a (100)-oriented orthorhombic SrSnS2 surface (space group Pmn2_1) (8.3 Å film) was studied in hybrid DFT (HSE06), where its electron affinity equals 2.90 eV.
a (10-10)-oriented hexagonal In2AlAs3 surface (space group P6_3mc) (7.3 Å film) was studied in hybrid DFT (HSE06), where its electron affinity equals 3.75 eV.
a (010)-oriented monoclinic Ba2CN2Br2 surface (space group C2/m) (6.9 Å film) was studied in DFT (r2SCAN), where its electron affinity equals 1.25 eV.
a (10-10)-oriented trigonal Cs2ScCoBr6 surface (space group P-3m1) (19.7 Å film) was studied in DFT (r2SCAN), where its electron affinity equals 2.40 eV.
a (10-10)-oriented trigonal Zn6Se5Te surface (space group P31m) (18.1 Å film) was studied in DFT (PBEsol), where its electron affinity equals 3.94 eV.
Within DFT (PBEsol), a (110)-oriented tetragonal Al2CO surface (space group I-42d) (4.7 Å film) is found to have an electron affinity of 4.43 eV.
A (100) film of Li5CuO4 (about 10 Å thick (on the ordered crystal's own axes)) was studied in DFT (PBEsol), where its electron affinity equals 3.20 eV.
The (010) surface of TaO2 (space group P21/c) (7.2 Å film) was studied in r²SCAN+D3(BJ)-ATM, where its electron affinity equals 3.80 eV.
Within DFT (PBEsol), the (010) surface of InTiF5 (space group Imm2) (8.9 Å film) is found to have an electron affinity of 5.07 eV.
An isolated sheet of monoclinic SnPt3S4Se4 (space group Cm) (1 layer) was studied in r²SCAN+D3(BJ) (remark: doubtful), where its electron affinity equals 4.76 eV.
Within DFT (PBEsol), the (001) surface of KHfO3 (space group C2/c) (8.3 Å film) is found to have an electron affinity of 2.41 eV.
The (111) surface of Cs2UBr6 (space group Fm-3m) (6.4 Å film) was studied in MGGAC, where its electron affinity equals 4.30 eV.
Within HLE16, a (10-10)-oriented hexagonal ordered Mg0.5Zn0.5S0.5Se0.5 surface (space group P6_3mc) (10.4 Å film) is found to have an electron affinity of 4.12 eV.
Within TM, a (100)-oriented tetragonal CsNa2TaS4 surface (space group I-42m) (10.8 Å film) is found to have an electron affinity of 3.28 eV.
Within hybrid DFT (HSE06), a (100)-oriented tetragonal EuC2 surface (space group I4/mmm) (3.8 Å film) (remark: doubtful) is found to have an electron affinity of 3.56 eV.
In experiments on GeS (Pnma), the electron affinity is 4.11 eV (photoemission ionisation energy minus band gap). An isolated sheet of trigonal GeS (space group P3m1) (1 layer) was studied in rVV10 (remark: doubtful), where its electron affinity equals 4.20 eV.